DFT-HSE06 gives cubic LaAlO₃ (+1.5% biaxial strain parallel to (111)) a calculated bandgap energy of 4.72 eV. In the lab, unstrained LaAlO3 (R-3c) shows a band gap of 5.6 eV (single crystal, optical measurement).